Q: What does r²SCAN give for BaRh2S6 in P-31m, no. 162?
A: The volume per atom is 21.0 A^3/atom.

Task: estimate the SevenNet-l3i5 (machine-learned potential) result for Mn2FeInN in P4/mmm, no. 123.
Answer: volume per atom 11.6 A^3/atom

Task: estimate the PET-OMat-S (machine-learned potential) result for Y2AuMg in Fm-3m, no. 225 (-2% biaxial strain in the (111) plane).
Answer: volume per atom 24.3 A^3/atom

Q: What does GGA-PBEsol give for PdNiAu6 in I4/mmm (-1% biaxial strain in the (001) plane)?
A: The volume per atom is 15.8 A^3/atom.

Task: estimate the GGA-PBEsol result for BaCaMn4P4 in Pm, no. 6 (remark: doubtful).
Answer: volume per atom 16.7 A^3/atom

Task: estimate the SevenNet-0 (machine-learned potential) result for CePtPO in P4/nmm, no. 129 (at 4 GPa).
Answer: volume per atom 16.2 A^3/atom

Q: What does r²SCAN give for GaAsO4 in C2/m, no. 12?
A: The volume per atom is 11.0 A^3/atom.
Experiment gives GaAsO4 (P3121) a volume of 13.63 Å³/atom (293 K, diffraction).

Task: estimate the HSE06+D3 result for AsCl5 in C2/m, no. 12 (at 1 GPa).
Answer: volume per atom 26.0 A^3/atom

Q: What does SevenNet-l3i5 (machine-learned potential) give for GaSe in Fm-3m, no. 225?
A: The volume per atom is 21.4 A^3/atom.
Experimentally, GaSe (P63/mmc) has a volume of 24.24 Å³/atom (diffraction).

Q: What does GGA-PBEsol give for AgSbH6 in P4/mmm (P4/mmm order with 33% unlike pairs)?
A: The volume per atom is 13.1 A^3/atom.

Q: What does GGA-PBEsol give for La3LuCo4Sn2 in Amm2, no. 38 (at 1.5 GPa)?
A: The volume per atom is 19.9 A^3/atom.

Q: What does r²SCAN+rVV10 give for TiSnPtS6 in P3m1?
A: The volume per atom is 20.5 A^3/atom.

Task: estimate the MACE-MPA-0 (machine-learned potential) result for MgAl2O4 spinel in Fd-3m (-0.5% biaxial strain in the (110) plane).
Answer: volume per atom 9.6 A^3/atom
In the lab, unstrained MgAl2O4 (Fd-3m) shows a volume of 9.42 Å³/atom (diffraction).

Q: What does GGA-PBEsol give for Sr6Ca6SnSi5 in P-6 (-0.75% biaxial strain in the (0001) plane)?
A: The volume per atom is 29.8 A^3/atom.

Task: estimate the GGA-PBEsol result for SrMg2Ir4Si4 in I-42m (at 2.5 GPa).
Answer: volume per atom 17.5 A^3/atom

Q: What does MS-PBEl give for HfTi3C2Se2 in P3m1, no. 156?
A: The volume per atom is 14.1 A^3/atom.

Q: What does PET-OMat-S (machine-learned potential) give for trirutile MgTa2O6 (-3% uniaxial strain along [110])?
A: The volume per atom is 11.5 A^3/atom.
In experiments on unstrained MgTa2O6 (P42/mnm), the volume is 11.38 Å³/atom (diffraction).

Task: estimate the SG4 result for V9MoW in Cm (at 1.5 GPa).
Answer: volume per atom 13.4 A^3/atom

Task: estimate the r²SCAN+rVV10 result for PbMgPF in P4/nmm, no. 129.
Answer: volume per atom 19.5 A^3/atom

Q: What does rigid-ion Morse (force field) give for CaIrO3-type MnGeO3 (remark: not the ground state)?
A: The volume per atom is 9.8 A^3/atom.
As measured, MnGeO3 (Pbca) has a volume of 12.20 Å³/atom (diffraction).

Q: What does SG4 give for ScInPo2 in P-3m1, no. 164?
A: The volume per atom is 31.5 A^3/atom.

Q: What does LDA give for Ca2Co3Ag in R-3m?
A: The volume per atom is 15.5 A^3/atom.

Q: What does GGA-PBEsol give for Ir3AgCu4 in Cm, no. 8?
A: The volume per atom is 13.2 A^3/atom.

Task: estimate the MACE-MPA-0 (machine-learned potential) result for Fe4Pd3 in I4/mmm, no. 139.
Answer: volume per atom 13.8 A^3/atom

Task: estimate the GGA-PBEsol result for Ru5Ir in Amm2.
Answer: volume per atom 13.4 A^3/atom

Q: What does PET-OMat-S (machine-learned potential) give for CuGa3 in P42/mnm?
A: The volume per atom is 18.2 A^3/atom.

Q: What does r²SCAN give for TiMo2TaSi4 in Pmm2, no. 25 (+2.4% biaxial strain in the (100) plane)?
A: The volume per atom is 15.2 A^3/atom.

Q: What does PET-MAD-S 1.6 (machine-learned potential) give for NbRu5CoAl5 in I-4m2, no. 119 (at 3 GPa)?
A: The volume per atom is 13.2 A^3/atom.

Task: estimate the r²SCAN result for Pd2Pt2Cu in Cmcm, no. 63.
Answer: volume per atom 14.4 A^3/atom

Q: What does MACE-MPA-0 (machine-learned potential) give for Co4FePtNi12 in P-1, no. 2 (+1% uniaxial strain along [100])?
A: The volume per atom is 11.4 A^3/atom.

Task: estimate the GGA-PBEsol result for MgTcF6 in R-3 (remark: doubtful: two programs disagree under PBEsol).
Answer: volume per atom 13.8 A^3/atom

Task: estimate the r²SCAN result for Al2NP in R3m, no. 160 (at 8 GPa).
Answer: volume per atom 14.1 A^3/atom